Computed values

With DFT (LDA), we obtain for Fe incorporated on the Ga sublattice (Fe_Ga) (site 2 of 3) in ordered In0.2Ga0.6Al0.2As (Cm, No. 8) (1 out of 9) (remark: doubtful: the moment doesn't fit the electron count, so bands are partly filled on this k-mesh) a calculated electronic gap between occupied and empty levels of 0.000 eV.
With DFT-PBEsol, we obtain for BiSbTe4 (C2/m, No. 12) a heat of formation of -0.1 eV atom⁻¹.
With DFT-PBE, we obtain for YScAl2N4 (Cmmm) a harmonic mean of the directional hole effective masses of 0.273 m0 and a largest normal-mode wavenumber at the simulation cell's Brillouin-zone center of 717.7 cm-1.
Calculations on a (11-20) slab of ordered Al0.5In0.5CuO2 (P-3m1, No. 164) (4.7 Å slab) with DFT-PBE yield an ionization potential (IP) of 4.6 eV.
Calculations on a (1 0 1) slab of ThCr2Si2-type BaRu2As2 (4.0 Å slab) with DFT-r2SCAN yield an E_vac − E_CBM of 4.1 eV.
With DFT-PBE, we obtain for a (11-20) slab of hcp silver (8.6 Å slab) an electron work function of 4.2 eV. In experiments on Ag (Fm-3m), the work function is 4.3 eV (bulk).
With AM05, we obtain for a (1 0 0) slab of sodium aluminum silicide (NaAlSi) (P4/nmm, No. 129) (6.1 Å slab) an electron work function of 3.5 eV.
Calculations on Cu incorporated on the Si sublattice (Cu_Si) (next to 4 Ni and 5 Pd) in palladium nickel silicide (PdNiSi) (Cm, No. 8) (1 out of 9) with DFT-PBEsol yield an a-axis length of 6.547 Å, a b lattice parameter of 11.63 Å, a lattice parameter c of 2.928 Å, a mean dopant-site bond length (CN = 9) of 2.488 Å and a relative change in volume per atom of -1.029 %.
Calculations on a neutral Ga vacancy (site 4 of 4) in Ga4SeS3 (Pm) (32-atom cell) with PBE+D4 (remark: doubtful) yield a net magnetic moment of the simulation cell (spin only) of 0.161 Bohr magnetons and a maximum site-projected spin moment of 0.052 Bohr magnetons.
Calculations on the (010) surface of FeNiB2 (Pmn21) (15.6 Å film) with DFT-PBE (remark: doubtful) yield a surface energy γ of 2.4 J/m².
Calculations on Mn incorporated on the Cr sublattice (Mn_Cr) in copper aluminum chromium sulfide (CuAlCr4S8) (I-4m2, No. 119) (1 out of 8) with SevenNet-l3i5 (machine-learned potential) yield an energy of substitution of 0.6 eV.
With PBE+D3(BJ), we obtain for a sheet of As2O3 (Fdd2) (3 layers) an E_vac − E_CBM of 2.4 eV.
Calculations on a neutral O vacancy (6-fold site) in Ba2CaMoO6 (I4/m) (30-atom cell) with DFT-r2SCAN yield an average outward breathing displacement of the defect's nearest neighbours of 0.086 Å and a maximum host-atom displacement of 0.332 Å.
With DFT-PBEsol, we obtain for ordered In0.5Ga0.5Te0.25Se0.75 (Fmm2, No. 42) (remark: doubtful: the cell and its end members may not have kept one structure) a formation energy referenced to the I4/mcm phases of InGaSe2 and InGaTe2 of 9.896 meV per atom.
With DFT-PBE, we obtain for aluminum oxide (R3m, No. 160) an a-axis length of 3.040 Å, a lattice parameter c of 17.53 Å, a crystal density of 3.620 g/cm^3, a ⟨d_NN⟩ of 1.886 Å and a shortest interatomic contact of 1.756 Å. Experiment gives Al2O3 (phase not stated) a density of 4 g/cm³ (fiber).
With AM05, we obtain for hafnium niobium titanium silicide (Hf3NbTi4Si8) (Pmm2, No. 25) (remark: doubtful: it includes the strain energy of another functional's geometry) a heat of formation of -0.6 eV atom⁻¹.
Calculations on antiferrodistortive STO with DFT-PBEsol yield a C44 of 47.23 GPa, a polycrystalline Poisson's ratio ν (Hill average) of 0.310, a longitudinal wave speed c_L in a polycrystal of 7.463 km s⁻¹, a polycrystalline shear wave velocity of 3.918 km s⁻¹ and a Debye temperature from elastic wave velocities of 573.0 K. In experiments on SrTiO3 (I4/mcm), the Debye temperature is 513 K (single crystal, calorimetric, low-temperature specific heat). In experiments on SrTiO3 (Pm-3m), the Poisson's ratio is 0.232 (bulk). In experiments on SrTiO3 (perovskite, Pm-3m), the transverse speed of sound is 4.778 km/s (298 K, Hill average of single-crystal elastic constants, ultrasonic pulse). In experiments on SrTiO3 (perovskite, cubic, Pm-3m), the longitudinal speed of sound is 8.029 km/s (298 K, Hill average of single-crystal constants, ultrasonic pulse).
With DFT (LDA), we obtain for a 2D form of TiSTe (P3m1, No. 156) (number of layers: 3) a density of states within about 0.2 eV of the Fermi energy of 0.450 states/eV per atom.
With PBEsol+D3(BJ), we obtain for the (010) surface of GaAl3PAs3 (Cm) (6.0 Å film) an ionization potential (IP) of 5.3 eV.
With DFT-PBE, we obtain for magnesium cobalt phosphide (MgCo6P4) (P-6m2, No. 187) a volume per atom of 11 A^3/atom. As measured, it has a volume of 11.62 Å³/atom (diffraction).
Calculations on ordered Hf0.5Ti0.5SSe (P2/m, No. 10) with r²SCAN+D3(BJ) yield an a-axis length of 5.987 Å, a b lattice parameter of 3.589 Å, a lattice parameter c of 6.211 Å, a crystal density of 5.581 g/cm^3, a ⟨d_NN⟩ of 2.499 Å and a conventional-cell β of 91.36 deg.
Calculations on ordered Sn0.5Si0.5C (P6_3mc, No. 186) with DFT-PBEsol (remark: doubtful: it includes the strain energy of another functional's geometry) yield a heat of formation of 0.4 eV atom⁻¹.
With RPBE, we obtain for Ba incorporated on the Sr sublattice (Ba_Sr) in intermetallic SrAl4 (I4/mmm, No. 139) (1 out of 5) a density of states within about 0.4 eV of the Fermi energy of 0.284 states/eV per atom.
With PET-OMat-S (machine-learned potential), we obtain for Nb incorporated on the Ta sublattice (Nb_Ta) in tantalum tungsten sulfide (TaWS4) (P-6m2, No. 187) (1 out of 4) (remark: doubtful: it includes the strain energy of another functional's geometry) an energy of substitution of 0.1 eV.